Calculated properties

Compound & Space group & Case & Theory & Computed smallest direct gap [eV] & observed \\
\hline
AlAs & - & thin film exposing the (110) face, ~12 Å thick, outermost As replaced by P & DFT-r2SCAN & 1.923 & - \\
GaSe & P-6m2 & sheet, 2 layers & PBEsol+D3(BJ) & 1.484 & bulk GaSe (ε, P-6m2): smallest direct gap 2.13 eV (single crystal, 4.2 K, magneto-optical absorption) \\
P2Se3 & P21/c, no. 14 & - & PBE+D3(BJ) & 1.565 & - \\
(001) hexagonal La2O3 surface & - & 12.1 Å thick layer & vdW-DF-cx & 4.077 & La2O3 (C-form, Ia-3): optical gap 5.6 eV (film, onset of strong absorption, UV absorption edge) \\
HLiO & P4/nmm, no. 129 & 2D sheet, 5-layer-thick film & DFT (LDA) & 3.918 & - \\
Mg3ZnS4 & P4/mmm & - & RPBE & 2.055 & - \\
S3SeSn2 & Cm, no. 8 & - & PBE0@PBE & 2.600 & - \\
Ge4S3Se5 & C2 & (100) surface, 5.1 Å film & DFT (LDA) & 0.757 & - \\
wurtzite TeZn & P63mc, no. 186 & - & HSE06@PBE & 2.233 & TeZn (P63mc): band gap 2.3 eV (nanostructure, micro-photoluminescence of single nanowires at room temperature) \\
Mo2SeTe3 & P21/m, no. 11 & 2D sheet, 1L & DFT-PBEsol & 1.168 & - \\
(10-10) wurtzite InN surface & - & 12.3 Å thick layer & TPSS & 0.212 & bulk InN (P63mc): band gap 0.7 eV (300 K, direct) \\
(110) CsCl-type CsI surface & - & 6.6 Å thick layer & HSE06@PBE & 4.293 & bulk CsI (Pm-3m): band gap 6.2 eV \\